First-principles data

Q: What does DFT-r2SCAN give for B20 chromium monosilicide?
A: The cell parameter a is 4.558 angstrom, the calculated density is 5.619 g/cc and the mean NN distance is 2.281 angstrom.
When CrSi (P213) is measured, a = 4.607 Å and the density is 5.43 g/cm³ (pycnometry).

Q: What does DFT-r2SCAN give for NaGeCl3 (R3c) (+0.75% biaxial strain in the (0001) plane)?
A: The cell parameter a is 7.238 angstrom, the lattice parameter c is 19.90 angstrom, the calculated density is 2.229 g/cc, the mean NN distance is 2.450 angstrom, the minimum first-shell distance around Cl is 2.373 angstrom and the maximum first-shell bond length around chlorine is 2.373 angstrom.

Task: estimate the DFT-r2SCAN result for V2W (P-3m1).
Answer: cell parameter a 4.259 angstrom, lattice parameter c 2.700 angstrom, calculated density 11.19 g/cc, mean NN distance 2.611 angstrom and mean interatomic distance between vanadium and its 14 nearest neighbouring atoms 2.813 angstrom

Q: What does DFT-r2SCAN give for wurtzite-derived Mg2PN3?
A: The cell parameter a is 9.712 angstrom, the b-axis lattice constant is 5.645 angstrom, the lattice parameter c is 4.692 angstrom, the calculated density is 3.140 g/cc, the mean NN distance is 1.777 angstrom and the mean interatomic distance between magnesium and its 4 nearest neighbouring atoms is 2.098 angstrom.
In experiments on it, a = 9.705 Å (powder X-ray diffraction, on the paper's own axes).

Q: What does DFT-r2SCAN give for TaNb2Sb3 (Imm2) (at 3 GPa)?
A: The cell parameter a is 3.703 angstrom, the b-axis lattice constant is 3.705 angstrom, the lattice parameter c is 36.34 angstrom, the calculated density is 9.752 g/cc, the mean NN distance is 2.775 angstrom and the minimum first-shell distance around Sb is 2.769 angstrom.

Task: estimate the DFT-HSE06 result for CaMgS2 (P4/mmm) (+1.2% biaxial strain in the (001) plane).
Answer: cell parameter a 3.920 angstrom, lattice parameter c 5.446 angstrom, calculated density 2.550 g/cc, mean NN distance 2.723 angstrom, minimum first-shell distance around S 2.723 angstrom and maximum first-shell bond length around sulfur 2.772 angstrom

Task: estimate the DFT-r2SCAN result for WRh2Cu (I4/mmm).
Answer: cell parameter a 3.883 angstrom, lattice parameter c 7.234 angstrom, calculated density 13.80 g/cc and mean NN distance 2.653 angstrom

Q: What does DFT-PBEsol give for hcp Al (P63/mmc)?
A: The cell parameter a is 2.840 angstrom, the lattice parameter c is 4.671 angstrom, the calculated density is 2.747 g/cc and the mean NN distance is 2.840 angstrom.
Experiment gives Al (phase not stated) a density of 2.7 g/cm³ (293 K, cubic).

Task: estimate the DFT-r2SCAN result for ScInAlN3 (P3m1) (-1.5% uniaxial strain along [1-100]).
Answer: cell parameter a 3.098 angstrom, lattice parameter c 7.662 angstrom, calculated density 5.905 g/cc, mean NN distance 2.148 angstrom, minimum first-shell distance around Al 2.074 angstrom and maximum first-shell bond length around aluminum 2.145 angstrom

Task: estimate the DFT-r2SCAN result for NiCoO2 (R-3m).
Answer: cell parameter a 2.790 angstrom, lattice parameter c 16.75 angstrom, calculated density 6.598 g/cc and mean NN distance 1.829 angstrom

Q: What does DFT-PBEsol give for NbIrRhPt (Pmmm)?
A: The cell parameter a is 3.825 angstrom, the b-axis lattice constant is 3.912 angstrom, the lattice parameter c is 3.933 angstrom, the calculated density is 16.45 g/cc and the mean NN distance is 2.736 angstrom.

Task: estimate the DFT-r2SCAN result for GaBiSe2 (C2/m).
Answer: cell parameter a 7.289 angstrom, b-axis lattice constant 4.209 angstrom, lattice parameter c 7.255 angstrom, calculated density 6.916 g/cc, mean NN distance 2.967 angstrom and mean interatomic distance between selenium and its 6 nearest neighbouring atoms 2.970 angstrom